First-principles data

According to DFT-PBEsol, rhombohedral CuGaSi2O6 (R32) (remark: without LO-TO splitting) has a highest-frequency Γ mode without LO–TO splitting of 833 cm⁻¹. At the PET-OMAD-S (machine-learned potential) level, Ga5PAs3Sb (R3m) (remark: without LO-TO splitting) shows a highest-frequency Γ mode without LO–TO splitting of 348 cm⁻¹. At the EAM (force field) level, hexagonal Co4PtNi (P6/mmm) (9 GPa) (remark: without LO-TO splitting) shows a highest-frequency Γ mode without LO–TO splitting of 337 cm⁻¹. At the DFT (r2SCAN) level, monoclinic RbTaSCl4 (C2) ((010) biaxial strain, ε = +2%) (remark: without LO-TO splitting) shows a highest-frequency Γ mode without LO–TO splitting of 497 cm⁻¹. According to PET-OMat-S (machine-learned potential), tetragonal AgSn3 (P4/mmm) (remark: without LO-TO splitting) has a highest-frequency Γ mode without LO–TO splitting of 102 cm⁻¹. At the PET-OMat-S (machine-learned potential) level, tetragonal TaPd (P4/nmm) (remark: without LO-TO splitting) shows a highest-frequency Γ mode without LO–TO splitting of 193 cm⁻¹. According to DFT (r2SCAN), rutile-type RuO2 (remark: without LO-TO splitting) has a highest-frequency Γ mode without LO–TO splitting of 711 cm⁻¹. Experimentally, RuO2 (P42/mnm) has a highest zone-centre phonon of 716 cm⁻¹ (rutile, single crystal, B2g, highest of Raman-active modes only, Raman scattering). At the AM05 level, hexagonal SiO2 (P6_322) (remark: without LO-TO splitting) shows a highest-frequency Γ mode without LO–TO splitting of 1245 cm⁻¹. In experiments on SiO2 (P42/mnm), the highest zone-centre phonon is 966.2 cm⁻¹ (Raman). According to SevenNet-0 (machine-learned potential), chalcopyrite ZnGeP2 (I-42d) (remark: without LO-TO splitting) has a highest-frequency Γ mode without LO–TO splitting of 307 cm⁻¹. In experiments on it, the highest zone-centre phonon is 399 cm⁻¹ (optical phonon spectroscopy). At the DFT (r2SCAN) level, tetragonal HfZrHg2 (P4mm) (remark: without LO-TO splitting) shows a highest-frequency Γ mode without LO–TO splitting of 172 cm⁻¹. According to hybrid DFT (HSE06), rhombohedral CdNiC2O6 (R-3) ((0001) biaxial strain, ε = -2%) (remark: without LO-TO splitting) has a highest-frequency Γ mode without LO–TO splitting of 1477 cm⁻¹. According to MACE-MPA-0 (machine-learned potential), Ba3SrTaNbSe9 (P3m1) (remark: without LO-TO splitting) has a highest-frequency Γ mode without LO–TO splitting of 252 cm⁻¹.